DFT results

compound & space group & system & method & result & expt. \\
\hline
tetragonal Sr$_2$NiTaO$_6$ & #87 & - & DFT-r2SCAN & G 72 GPa; Young's modulus 190 GPa & - \\
cubic double perovskite strontium aluminum niobate & - & - & DFT-HSE06 & highest principal lattice thermal conductivity at 300 K from the Peierls–Boltzmann equation with the HSE06 hybrid functional 8.68 W/(m K) & - \\
tetragonal ordered MgSe$_{0.2}$S$_{0.8}$ & #87 & - & r2SCAN+rVV10 & mass density 3.03 g/cm^3; energy relative to competing phases 9 meV per atom; cohesion energy 4.05 eV/atom & - \\
CaS & F-43m & (211) surface & DFT-r2SCAN & surface energy σ 0.70 J/m^2 & - \\
orthorhombic LiNiSbO4 & Imma, No. 74 & - & Boltzmann equation in r2SCAN+U & off-diagonal share of the phonon thermal conductivity at 300 K in an r2SCAN+U BTE calculation 1.94 %; mean relative phonon linewidth at 300 K (BTE, r2SCAN+U) 1.02 % & - \\
hexagonal NaNbSe$_2$ & #194 & - & AMSET without the carriers' screening of phonons (r2SCAN's bands fitted to HSE06's, with spin-orbit coupling) & relative contribution of polar optical phonons to hole scattering in the pure crystal at 600 K 93 %; ratio of the maximum p-type power factor along the best axis to the worst-axis power factor at the same carrier concentration (AMSET, 600 K) 9.1; AMSET best-axis power factor S²σ at optimal hole doping at 600 K 43.2 μW/(cm K²); AMSET electrical conductivity at 600 K for a hole concentration of 10¹⁹ cm⁻³ 74 S/cm; μ$_h$ (p = 10¹⁹ cm⁻³, 600 K, AMSET) 46 cm²/Vs & - \\
monoclinic Ta$_2$NiAs & #11 & - & DFT-r2SCAN & formation energy from the elements -0.46 eV/atom & - \\
tetragonal MgAg$_6$In$_2$ & #136 & - & DFT-r2SCAN & majority-minus-minority spin polarisation of the current 0.00 %; minimum plasma energy ħω_p over all directions 6.95 eV; maximum plasma frequency over all directions 7.10 eV; ρλ 11.7 10⁻¹⁶ Ω m²; ρ × λ (best axis) 11.6 10⁻¹⁶ Ω m²; resistivity scaling figure of merit ρ$_0$ × λ (worst axis) 12.1 10⁻¹⁶ Ω m² & - \\
Bi4SeS2 & R-3m & - & r2SCAN+rVV10 & cutoff MFP giving half of the total lattice thermal conductivity at 300 K by the BTE with the r2SCAN meta-GGA 16.1 nm; fractional four-phonon contribution to the inverse lifetime of heat-carrying phonons at 300 K from Boltzmann transport theory at the r2SCAN level 14.2 % & - \\
double perovskite Sr2AlTaO6 & Fm-3m & - & DD-RSH-CAM with spin-orbit coupling & computed DD-RSH-CAM E$_g$(min. direct) − E$_g$(fundamental) 0.00 eV & - \\
BaSr2O3 & P-3m1 & - & DFT-r2SCAN & κ$_{ph}$,a (300 K, r2SCAN BTE) 4.23 W/(m K); r2SCAN lattice thermal conductivity κ$_L$ in the b direction at 300 K from the phonon Boltzmann equation 4.23 W/(m K); lattice thermal conductivity along [001] at 300 K obtained by solving the BTE with r2SCAN force constants 4.15 W/(m K); cutoff MFP giving half of the total lattice thermal conductivity at 300 K by the BTE with the r2SCAN meta-GGA 19.2 nm; r2SCAN-BTE orientationally averaged lattice thermal conductivity at 300 K in the isotopically pure limit 4.22 W/(m K); fractional four-phonon contribution to the inverse lifetime of heat-carrying phonons at 300 K from Boltzmann transport theory at the r2SCAN level 10.5 % & - \\
Li4Ca3P4 & Immm & - & DFT-r2SCAN & compression modulus 54 GPa & - \\
tetragonal Pr$_5$As$_4$S & #87 & - & DFT-r2SCAN & V/N 27.6 Å³/atom & - \\
rhombohedral CuHf$_4$N$_3$ & #166 & - & r2SCAN+rVV10 & G 120 GPa; Young's modulus 304 GPa & - \\
tetragonal Li$_2$MgCdP$_2$ & #122 & temperature: 300, mass of: Li, mass: 1.0 & Boltzmann equation in r2SCAN, with Li's mass set to 1 & κ$_l$,avg (300 K, BTE, r2SCAN, mass of one element modified) 5.43 W/(m K); phonon thermal conductivity κ$_{ph}$ in the highest-κ direction at 300 K, from the Boltzmann equation with r2SCAN and a modified mass for one element 5.47 W/(m K); smallest principal component of the lattice thermal conductivity tensor at 300 K from the Boltzmann transport equation with r²SCAN and a modified mass for one element 5.35 W/(m K); κ$_L$,max/κ$_L$,min at 300 K (r²SCAN, BTE, mass of one element modified) 1.02; κ$_{lat}$ (avg., isotopically pure, 300 K, r2SCAN-BTE, mass of one element modified) 5.52 W/(m K); mean relative phonon linewidth at 300 K (BTE, r2SCAN, one element's mass changed) 1.93 % & - \\
tetragonal YAgTe$_2$ & #113 & - & DFT-HSE06 & computed smallest direct gap 1.48 eV & - \\
tetragonal ordered Mg$_{0.5}$Hg$_{0.5}$S & #115 & - & Boltzmann equation in r2SCAN+rVV10 & Wigner coherence term as a fraction of the total lattice thermal conductivity at 300 K (r2SCAN, Boltzmann transport) 4.69 %; max-to-min anisotropy ratio of the phonon thermal conductivity at 300 K from r²SCAN BTE calculations 2.34; lowest principal lattice thermal conductivity at 300 K from the phonon Boltzmann equation with r2SCAN force constants 1.18 W/(m K); average frequency-normalised phonon linewidth at 300 K (Boltzmann transport, r2SCAN) 4.27 %; direction-averaged lattice thermal conductivity κ$_L$ at 300 K from dispersion-corrected r2SCAN 2.2 W/(m K) & - \\
rhombohedral As$_{16}$Te$_3$ & #166 & - & r2SCAN+rVV10, with independent particles & Im(ñ) of the film at 248 nm 2.60; real part of the film's complex refractive index at 248 nm 1.32 & - \\
tetradymite-type Sb$_2$Te$_2$Se & - & - & DFT-HSE06 & computed E$_g$ 0.21 eV & band gap = 0.34 eV (296 K, optical transmission) \\
monoclinic Ag$_3$AsSe$_4$ & #4 & no spin & r2SCAN+rVV10 & formation energy from the elements -0.09 eV/atom & - \\
SrMnO3 & Pm-3m & - & DFT-r2SCAN & magnetic moment per atom 0.00 μB/atom & - \\
orthorhombic Zr$_2$PtSi$_2$ & #71 & - & r2SCAN+rVV10 & formation energy from the elements -1.11 eV/atom & - \\
AlGeSe3 & P-31m & - & Boltzmann equation in r2SCAN+rVV10 & Wigner coherence term as a fraction of the total lattice thermal conductivity at 300 K (r2SCAN, Boltzmann transport) 2.66 %; max-to-min anisotropy ratio of the phonon thermal conductivity at 300 K from r²SCAN BTE calculations 5.49; lowest principal lattice thermal conductivity at 300 K from the phonon Boltzmann equation with r2SCAN force constants 1.60 W/(m K); average frequency-normalised phonon linewidth at 300 K (Boltzmann transport, r2SCAN) 2.07 %; direction-averaged lattice thermal conductivity κ$_L$ at 300 K from dispersion-corrected r2SCAN 6.37 W/(m K) & - \\
orthorhombic Hf$_3$MnIr$_2$ & #65 & - & DFT-r2SCAN & V/N 16.8 Å³/atom & - \\
tetragonal BiScO$_4$ & #109 & - & DFT-r2SCAN & computed Kane energy E$_P$ of the lowest direct interband transition 0.00 eV & - \\
Cu2MgSiSe4 & Pmn21 & (010) surface & r2SCAN+rVV10 & E$_{vac}$ − E$_{VBM}$ 5.14 eV & - \\
CsMgVF6 & Imma & - & Boltzmann equation in r2SCAN+U & off-diagonal share of the phonon thermal conductivity at 300 K in an r2SCAN+U BTE calculation 31.15 %; mean relative phonon linewidth at 300 K (r2SCAN+U) 4.7 % & - \\
Y3GeTe2 & Immm & - & Ziman's formula (on r2SCAN's electron-phonon coupling, with PBEsol's spin-orbit correction) & r2SCAN phonon-limited temperature coefficient of resistivity α at 300 K with any correction for spin-orbit coupling 0.354 % per K & - \\
tetragonal ordered ZnSe$_{0.2}$S$_{0.8}$ & #82 & temperature: 300 & DFT-r2SCAN & lattice thermal conductivity along [001] at 300 K obtained by solving the BTE with r2SCAN force constants 21.85 W/(m K) & - \\
hexagonal SrCu$_3$Si$_2$ & #191 & - & DFT-r2SCAN & V/N 16.0 Å³/atom & - \\
orthorhombic FeIr$_6$Ga$_5$ & #71 & - & DFT-r2SCAN & formation energy from the elements -0.40 eV/atom & - \\
(0 0 1) orthorhombic Zr$_4$TlC$_2$ surface & #63 & - & DFT-r2SCAN & surface energy σ 1.66 J/m^2 & - \\